Zn8Al15RhO32 in R-3m | r2SCANh | volume per atom 9.4 Å^3/atom
Heusler GaNbCo2, (110) face | r2SCAN+rVV10 | work function 4.52 eV
monoclinic MgAg2SiSe4 in Pc, no. 7 | r²SCAN | calculated density 4.82 g/cc | ΔE vs. competing phases 14 meV per atom | E_coh per atom 3.41 eV per atom
1T-HfS2 in P-3m1 | HSE06 | calculated min. direct gap 2.72 eV | calculated E_g^SOC 1.69 eV [measured: band gap = 1.96 eV (indirect)]
orthorhombic MgCa3O4 in Cmmm, no. 65, Ga dopant on a Mg site | the study of a defect in HSE06 (with r2SCAN's lattice and size correction) | donor ionisation energy E_C − E_D calculated with HSE06 1.71 eV | HSE06 defect acceptor level above the VBM 3.94 eV | ionisation energy of the defect's deepest level with respect to the nearer band edge (HSE06) 1.71 eV
triclinic CrMgLa2O6 in P-1, no. 2 | r²SCAN (remark: the magnetic order is undecided) | largest site-resolved magnetic moment 1.62 μ_B | saturation magnetization 0.20 T | energetic preference for ferromagnetism over the lowest-lying alternative ordering -3 meV per magnetic atom
MoSi2-type AlAu2 | r²SCAN | ΔE_f -0.31 eV per atom [measured: AlAu2 (γ): formation enthalpy = -104.7 kJ/mol]
alpha-Ge3N4, Sn dopant on a Ge site | the study of a defect (r2SCAN, against HSE06's band edges, with one trapped carrier's self-interaction removed) | E_form (mid-gap Fermi level, growth conditions favoring the defect) 1.29 eV
rhombohedral ZrPbO3 in R3m, no. 160 | r²SCAN | ΔE_f -2.71 eV per atom
triclinic V3In12PtO28 in P1, no. 1 | HSE06 | calculated band gap E_g 1.34 eV
orthorhombic CrBiCa2O6 in Cmc21, no. 36 | r²SCAN | G 33 GPa | Young's modulus 86 GPa
hexagonal RuZr5Sb3 in P63/mcm, no. 193 | r²SCAN | calculated density 7.97 g/cc | ΔE vs. competing phases 81 meV per atom | E_coh per atom 5.42 eV per atom | density of states at the Fermi level 0.94 per eV per atom
SrIrTeO6 in P312 | HSE06 | calculated band gap E_g 1.75 eV
orthorhombic Ga5Pd2Sc5 in Immm, no. 71, (114) face | PBEsol | work function 4.02 eV
TiCu6Zn in C2/m | r2SCAN+rVV10 | G 58 GPa | Young's modulus 155 GPa
orthorhombic Ca7Ge3O2 in Cmmm, no. 65 | r²SCAN | volume per atom 21.5 Å^3/atom
Ag3HfF7 in Cm | DD-r2SCANH with spin-orbit coupling | DD-r2SCANH minimum direct gap minus fundamental gap 0.06 eV
spinel CdY2Se4 | r2SCAN+rVV10 | G 19 GPa | Young's modulus 51 GPa
orthorhombic MgSrF4 in Cmc21, no. 36 | r²SCAN | volume per atom 13.3 Å^3/atom [measured: MgSrF4 (P21): volume = 13.31 Å³/atom (298 K, diffraction)]
monoclinic As4S4 in C2/c, no. 15 | r2SCAN+rVV10 | volume per atom 25.1 Å^3/atom [measured: volume = 25.07 Å³/atom (diffraction)]
orthorhombic Cd2AuK in Cmcm, no. 63 | r²SCAN | G 15 GPa | Young's modulus 38 GPa
Mn2SiO4 in Pnma | r²SCAN | ΔE_f -2.42 eV per atom [measured: formation enthalpy = -1730.5 kJ/mol (298 K)]
tetragonal GaZn2CuS4 in I-42m, no. 121 | HSE06 | calculated min. direct gap 2.58 eV | calculated E_g^SOC 2.58 eV | calculated density 4.18 g/cc | ΔE vs. competing phases 2 meV per atom
orthorhombic AlZnTa in Amm2, no. 38, (100) face | RPBE (remark: on the Ta side of (100), C next to Ta, O to Al and Ta) | RPBE energy barrier for CO2 dissociation from the molecularly adsorbed state 0.15 eV | final-state energy E_FS for CO2 dissociation (adjacent fragments, RPBE) -1.80 eV